| compound | symmetry | system | method | remark | result | observed |
|---|---|---|---|---|---|---|
| Ga4N2PSb | Amm2 | - | PET-MAD-S 1.6 (machine-learned potential) | - | volume 17 Å³/atom | - |
| Tl₂PbGe₂Te₄ | C2/m, no. 12 | - | SevenNet-0 (machine-learned potential) | - | bulk modulus 15 GPa | - |
| EuLaPd₂As₂ | P3̄m1, no. 164 | - | PET-OMat-S (machine-learned potential) | - | volume 23 Å³/atom | - |
| Sc₂CI₂ | R3̄m, no. 166 | R3̄m before relaxation | HSEsol | doubtful: it includes the strain energy of another functional's geometry | energy relative to the P-3m1 structure 0.45 meV/atom | - |
| Ta5Mn4Ni | P4/mmm | - | HSE06 | - | volume 14 Å³/atom | - |
| AgAlS2 | Amm2 | on the lattice of AgAlSe2 | HSE06 | doubtful: a control may not isolate what it is meant to, or may not be quite as described | calculated smallest direct gap 1.511 eV; median energy of the optical transitions 6.814 eV | unstrained AgAlS2 (I-42d): band gap = 3.13 eV (single crystal, room-temperature gap) |
| ZrTaGaC | P6̄m2, no. 187 | - | r²SCAN | doubtful | energy relative to the P-3m1 order with 0% unlike pairs 7.248 meV/atom | - |
| Ir₅CoAl₄ | P4/mmm, no. 123 | - | PBEsol | - | lattice constant a 2.971 Å; lattice constant c 14.98 Å; density 14.17 g/cm³; mean distance to the nearest neighbour 2.561 Å | - |